Simulation summary

Compound; Symmetry; Case; Method; Remark; Result; experiment
pyrite-type PtBi₂; Pa-3; -; DFT (r2SCAN); -; V/N 25.8 Å3/atom; volume = 25.09 Å³/atom (diffraction)
Li₂PtAl; F-43m; -; DFT (r2SCAN); -; "volumetric mass density 7.21 g/cc; energy above the lowest-energy combination of other phases -17 meV/atom; E_coh 3.83 eV per atom; density of states at the Fermi level 0.33 per eV per atom"; -
Er₃GaS₆; Cmc2₁; -; hybrid DFT (HSE06); -; "volumetric mass density 5.70 g/cc; energy above the lowest-energy combination of other phases 3 meV/atom"; density = 5.83 g/cm³ (orthorhombic, X-ray density)
BaSbO2I; Cmcm; -; DFT (r2SCAN); -; heat of formation -2.07 eV per atom; -
Sr₂WO₅; P1; -; hybrid DFT (HSE06); -; "calculated min. direct gap 3.92 eV; volumetric mass density 5.50 g/cc; energy above the lowest-energy combination of other phases 78 meV/atom"; Sr2WO5 (Pna21): band gap = 4.0 eV (powder, UV-vis diffuse reflectance)
Lu2Co3Ru; P63/mmc; -; DFT (r2SCAN); -; calculated bandgap 0.00 eV; -
YMoO₃; Pnma; -; r2SCANh; -; calculated bandgap 2.53 eV; -
La₃CuO₆; P2/m; -; r2SCAN+U; -; K_0 128 GPa; -
TiZn₂In; P4/mmm; -; DFT (r2SCAN); -; K_0 104 GPa; -
Y2W2O7; C2/m; -; r2SCAN+U+rVV10; the magnetic order is undecided; net spin moment 0.00 μB per atom; -
SiSeS; C2/m; -; diffusion Monte Carlo on cohesion (with LDA's fixed nodes, against r2SCAN+rVV10); -; cohesive energy correction ΔE_coh from diffusion quantum Monte Carlo -0.13 eV per atom; -
ThZr₂Co₉; R-3m; -; DFT (r2SCAN); -; net spin moment 0.86 μB per atom; -
Mg2TaN3; Cmc21; -; DFT (r2SCAN); -; K_0 130 GPa; -
TiCoSi (101); Pnma; -; DFT (r2SCAN); -; electron work function 3.91 eV; -
CF₄; C2/c; -; r2SCAN+D4; -; heat of formation -2.02 eV per atom; -
Zr₄ZnO₂ (010); Cmcm; -; DFT (r2SCAN); -; surface energy γ 1.62 J m⁻²; -
Na₃BeH₅; I4/mcm; -; hybrid DFT (HSE06); -; calculated min. direct gap 5.60 eV; -
CaNiC2; Amm2; -; DFT (r2SCAN); -; K_0 120 GPa; -
BaGdZn2Ge2; P63/mmc; (0001) surface; DFT (r2SCAN); -; electron work function 1.92 eV; -
K₂SrF₄; Pbam; -; DFT (r2SCAN); -; heat of formation -3.45 eV per atom; -
ErCu4Hg; F-43m; -; DFT (r2SCAN); not an altermagnet; "current spin polarization P (maximized over direction) 0.00 %; largest altermagnetic band splitting 0.00 eV; avg. altermagnetic splitting ΔE_avg 0.000 eV"; -
Si₂BP; I-42d; -; DFT (r2SCAN); -; calculated bandgap 0.55 eV; -
TiV₂C₃ (131); C2/m; -; DFT (r2SCAN); -; electron work function 4.03 eV; -
AlTi₄Se₄S₄; F-43m; -; r2SCAN with spin-orbit coupling in second variation; hardly tested for such a crystal; r2SCAN orbital moment on the atom with the largest magnetic moment -0.006 μB; -
HfVW; Imma; -; PBEsol+DMFT at 600 K with a fixed double counting, paramagnetic; -; "calculated paramagnetic-phase band gap from dynamical mean-field theory 0.0 eV; ratio of the DMFT effective mass to the band mass 1.10; DMFT-calculated electronic heat capacity coefficient per f.u. 11.9 mJ/(mol K²); largest instantaneous local magnetic moment along one axis from DMFT 1.86 μB; largest screened local moment along one axis from paramagnetic DMFT 0.30 μB"; -
Mn₂CoB₂ (301); P4/mbm; -; DFT (r2SCAN); -; surface energy γ 2.93 J m⁻²; -
KIrSe₂; P-3m1; -; hybrid DFT (HSE06); -; calculated bandgap 1.99 eV; -
juangodoyite Na₂Cu(CO₃)₂; P2₁/c; -; r2SCAN+U; -; K_0 53 GPa; -
PbCuF6; P-1; -; derived from the RPA on the spins' coupling (on r2SCAN+U's orbitals); too small to rank the orders; RPA energy of the ferromagnetic state relative to the most stable antiparallel order 0.2 meV per magnetic atom; -
NaGd₄S₅; I4/m; -; DFT (r2SCAN); -; net spin moment 0.00 μB per atom; -
Mg₂ZnS₃; Cc; -; DFT (r2SCAN); -; "volumetric mass density 2.69 g/cc; energy above the lowest-energy combination of other phases 31 meV/atom; E_coh 3.71 eV per atom"; -
colquiriite-type LiCaVF₆; P-31c; -; hybrid DFT (HSE06); -; calculated bandgap 3.74 eV; -